Calculated properties

Within LDA, BaPbTi2O6 [P4/mmm] (remark: doubtful) is found to have a hole effective mass (harmonic mean over directions) of 1.046 m_0.

W4SeS7 [Cm] (-3% biaxial strain in the (100) plane) was studied in PBE+D3(BJ), where its hole effective mass (harmonic mean over directions) equals 0.821 m_0, its strain energy per atom equals 31.51 meV/atom and its half-trace of the in-plane stress tensor (compression negative) equals -9.871 GPa.

Experiment gives unstrained ZnS (P63mc) a hole mass of 1.4 m_e (along c, top). hexagonal zinc sulfide ((10$\bar{1}$0) biaxial strain, ε = +0.75%) was studied in SCAN, where its hole effective mass (harmonic mean over directions) equals 0.514 m_0, its strain energy per atom equals 0.804 meV/atom and its half-trace of the in-plane stress tensor (compression negative) equals 1.140 GPa.

Within GGA-PBE, PbSnZr$_2$O$_6$ [P4/mmm, No. 123] (remark: doubtful) is found to have a hole effective mass (harmonic mean over directions) of 0.436 m_0.

low quartz (silica) ((0001) biaxial strain, ε = +1.2%) was studied in PW91 (remark: doubtful), where its hole effective mass (harmonic mean over directions) equals 3.342 m_0.

MgCdZn$_2$O$_4$ [Pm, No. 6] ((001) biaxial strain, ε = -1.6%) was studied in GGA-PBE, where its hole effective mass (harmonic mean over directions) equals 0.524 m_0, its strain energy per atom equals 3.260 meV/atom and its half-trace of the in-plane stress tensor (compression negative) equals -2.368 GPa.

Hf$_2$GeO$_6$ [Immm, No. 71] was studied in r²SCAN (remark: doubtful), where its hole effective mass (harmonic mean over directions) equals 1.000 m_0.

Li$_8$S$_3$O [Pm$\bar{3}$m, No. 221] ((001) biaxial strain, ε = +0.75%) was studied in PBEsol+D3(BJ) (remark: doubtful), where its hole effective mass (harmonic mean over directions) equals 0.746 m_0.

SnCO4 [Cc] was studied in GGA-PBE (remark: doubtful), where its hole effective mass (harmonic mean over directions) equals 5.091 m_0.

Hf$_{2}$SrBaO$_{6}$ [Pmm2] (+2% biaxial strain in the (100) plane) was studied in GGA-PBEsol (remark: doubtful), where its hole effective mass (harmonic mean over directions) equals 1.365 m_0.

Within r²SCAN, Ba2ScTaO6 [Pmm2] (-1.5% uniaxial strain along [100]) (remark: doubtful) is found to have a hole effective mass (harmonic mean over directions) of 1.706 m_0.

Within PBE+D4, InGa$_2$AlO$_6$ [Cm, No. 8] is found to have a hole effective mass (harmonic mean over directions) of 5.665 m_0.

Y$_3$AlO$_6$ [R3, No. 146] was studied in GGA-PBEsol (remark: doubtful), where its hole effective mass (harmonic mean over directions) equals 2.142 m_0.

Mg$_4$GeSiO$_8$ [F$\bar{4}$3m, No. 216] was studied in GGA-PBEsol, where its hole effective mass (harmonic mean over directions) equals 2.063 m_0, its polycrystalline shear modulus in the Voigt-Reuss-Hill approximation equals 109.3 GPa, its Hill Young's modulus E$_H$ equals 271.8 GPa, its c$_{11}$ equals 301.1 GPa and its c$_{12}$ equals 113.6 GPa.

Na$_2$Cd$_3$Te$_4$ [P$\bar{4}$3m, No. 215] was studied in GGA-PBEsol, where its hole effective mass (harmonic mean over directions) equals 0.248 m_0, its polycrystalline shear modulus in the Voigt-Reuss-Hill approximation equals 8.33 GPa, its Hill Young's modulus E$_H$ equals 22.84 GPa, its c$_{11}$ equals 40.62 GPa and its c$_{12}$ equals 23.92 GPa.

Janus SnSSe ((0001) biaxial strain, ε = -1%) was studied in PBE+D3(BJ) (remark: doubtful), where its hole effective mass (harmonic mean over directions) equals 0.456 m_0.

Within r²SCAN, KCu$_2$NbSe$_4$ [Ama2, No. 40] ((001) biaxial strain, ε = -0.8%) (remark: doubtful) is found to have a hole effective mass (harmonic mean over directions) of 0.928 m_0.

SnZrS$_4$ [P$\bar{3}$m1, No. 164] was studied in AM05, where its hole effective mass (harmonic mean over directions) equals 0.670 m_0.

Al$_3$PAsSb [P3m1, No. 156] was studied in GGA-PBEsol, where its hole effective mass (harmonic mean over directions) equals 0.245 m_0, its polycrystalline shear modulus in the Voigt-Reuss-Hill approximation equals 36.37 GPa, its Hill Young's modulus E$_H$ equals 92.54 GPa, its c$_{11}$ equals 122.2 GPa and its c$_{12}$ equals 42.35 GPa.

Within GGA-PBEsol, brownmillerite Sr$_2$In$_2$O$_5$ [Ima2, No. 46] (+1.6% [100] uniaxial strain) (remark: doubtful) is found to have a hole effective mass (harmonic mean over directions) of 0.732 m_0.

TiSn$_2$SiO$_8$ [P3m1, No. 156] (under 4 GPa) was studied in PBE+U, where its hole effective mass (harmonic mean over directions) equals 3.040 m_0.

GeSi$_3$ [P3m1, No. 156] was studied in GGA-PBEsol (remark: doubtful: the gap is so narrow that the bands may be inverted), where its hole effective mass (harmonic mean over directions) equals 0.203 m_0.

Within PBEsol+D3(BJ), Zn4SSe2Te [P3m1] is found to have a hole effective mass (harmonic mean over directions) of 0.270 m_0.

GeSi$_2$N$_4$ [Pm, No. 6] ((100) biaxial strain, ε = -0.8%) was studied in GFN1-xTB (tight binding), where its hole effective mass (harmonic mean over directions) equals 2.024 m_0, its strain energy per atom equals 1.399 meV/atom and its half-trace of the in-plane stress tensor (compression negative) equals -2.397 GPa.